First-principles data

formula	symmetry	functional	remark	heat of formation [eV per atom]	observed
HfZrC2	#141	PET-MAD-S 1.6 (machine-learned potential)	-	-1.09	-
TiAl2B6	#166	r2SCAN	-	-0.34	-
YScGaN3	#156	PET-MAD-S 1.6 (machine-learned potential)	-	-1.40	-
cubic AlAs	-	PBEsol+D3(BJ)	-	-0.36	formation enthalpy = -27.8 kcal/mol (298 K)
antiperovskite Ca3GeN	-	PBE	-	-0.74	-
Cs2GeCl6	#225	PBE	-	-1.48	formation enthalpy = -1451 kJ/mol (single crystal, 298 K)
KS3Br	#160	PBEsol	-	-0.35	-
Li4ICl3	Pm-3m	PBE	-	-1.64	-
Ni3P	P6322	LDA	doubtful: it includes the strain energy of another functional's geometry	-0.15	Ni3P (I-4): formation enthalpy = -210 kJ/mol (298 K, thermochemical tables)
CsZnCl3	#221	MACE-MPA-0+D3(BJ) (machine-learned potential)	-	-1.67	-
AgMo3	#221	PBEsol	-	0.38	-
NbTiMo2	#225	PBE	-	-0.09	-
RuW2MoC4	#25	r2SCAN	-	-0.03	-
theta-TaN	-	rev-vdW-DF2	-	-1.34	TaN (hexagonal): formation enthalpy = -251 kJ/mol (298 K)
AlRhCu6	P-6m2	MACE-MPA-0 (machine-learned potential)	-	-0.08	-
InB2N2P	#156	r2SCAN	-	-0.17	-
SrCaMg4Sb4	C2/m	LDA	-	-0.78	-
LaPS4	I-4	PET-OMat-S+D3(BJ) (machine-learned potential)	-	-1.17	-
CdHgSSe	#156	PET-OMAD-S (machine-learned potential)	-	-0.39	-
Heusler ScPd2Al	-	LDA	-	-0.98	-
geikielite (MgTiO3)	-	PBE	-	-2.96	formation enthalpy = -1570 kJ/mol (298 K, Kubaschewski's thermochemical tables)
Ga4P3As	#115	r2SCAN	doubtful: it includes the strain energy of another functional's geometry	-0.49	-
Co4HfZrSi4	#65	PBEsol	-	-0.87	-
PtAs2	#205	PBE	doubtful: it includes the strain energy of another functional's geometry	-0.50	formation enthalpy = -176 kJ/mol (give or take 0.051, at 298 K, from decomposition pressures by torsion effusion)
BV2	#164	r2SCAN	-	-0.23	-
HfTi2B6	#166	PET-OMAD-S (machine-learned potential)	-	-1.08	-
Cd2SSe	#187	revPBE	-	-0.52	-
Al4As3P	#215	PET-OMat-S+D3(BJ) (machine-learned potential)	-	-0.45	-
TiNb2CN2	#187	SevenNet-l3i5 (machine-learned potential)	-	-0.86	-
KSnSb	P63mc	PBEsol	-	-0.33	-
TiWN	#129	PBE	-	-0.26	-
NiAgRu2	#139	PBEsol	-	0.50	-